Task: estimate the DFT (PBEsol) result for the (001) surface of orthorhombic B3IrNb [Cmcm] (d_slab = 9.5 Å).
Answer: calculated band gap 0.00 eV

Q: What does DFT (r2SCAN) give for the (11-20) surface of trigonal ordered In0.5Ga0.5As0.5Sb0.5 [P3m1] (d_slab = 8.6 Å) (remark: doubtful: it includes the strain energy of another functional's geometry)?
A: The surface energy is 0.48 J/m².

Task: estimate the PET-OMAD-S (machine-learned potential) result for neutral In on the Ag site (In_Ag) in cubic Ag2InSc [Fm-3m] (64-atom supercell, elemental reference states).
Answer: formation energy 0.45 eV

Task: estimate the DFT (r2SCAN) result for TiPdNiSn [F-43m].
Answer: lattice constant a 6.261 Å, density 8.977 g/cm³, mean distance to the nearest neighbour 2.711 Å and shortest distance between two atoms 2.711 Å

Q: What does DFT (r2SCAN) give for a neutral Al vacancy (V_Al) in tetragonal AlGa6Mg [P4/mmm] (32-atom host supercell)?
A: The density of states within about 0.4 eV of the Fermi level is 0.350 states/eV per atom.

Q: What does MVS give for Sn substituting for Ga in Sc2Ru4GaAl [P4/mmm] (1 in 4)?
A: The density of states within about 0.4 eV of the Fermi level is 0.963 states/eV per atom.

Q: What does DFT (PBEsol) give for orthorhombic GaZnZr2 [Fmmm]?
A: The volume is 17.9 Å³ per atom.

Task: estimate the PBEsol+DMFT result for Mg3Nb2O7F [Cm] (middle pair).
Answer: largest lasting moment of a d shell in the paramagnet 0.283 μB and largest instantaneous moment of a d shell 1.441 μB

Task: estimate the DFT (PBEsol) result for cubic CoU [I2_13].
Answer: volume 15.0 Å³ per atom
When it is measured, the volume is 16.05 Å³/atom (diffraction).

Task: estimate the PET-OMAD-S (machine-learned potential) result for a neutral Sr vacancy (V_Sr) in tetragonal ordered SrCu2As0.5Sb1.5 [P-4m2] (30-atom supercell, elemental reference states).
Answer: formation energy 3.37 eV

Q: What does DFT (PBEsol) give for a slab model of the (110) surface of Ca2YZn3 (around 8 angstroms thick, outermost calcium swapped out for barium)?
A: The mean distance to the nearest neighbour is 3.017 Å, the height between the outermost atoms is 6.252 Å and the distance from a replaced site to the nearest atom of the rest of the film is 3.272 Å.

Q: What does hybrid DFT (HSE06) give for tetragonal Cu2O2Sr [I4_1/amd]?
A: The calculated widest gap near the Fermi level is 3.233 eV and the calculated gap between filled and empty levels is 3.233 eV.
In the lab, it shows a band gap of 3.3 eV (298 K).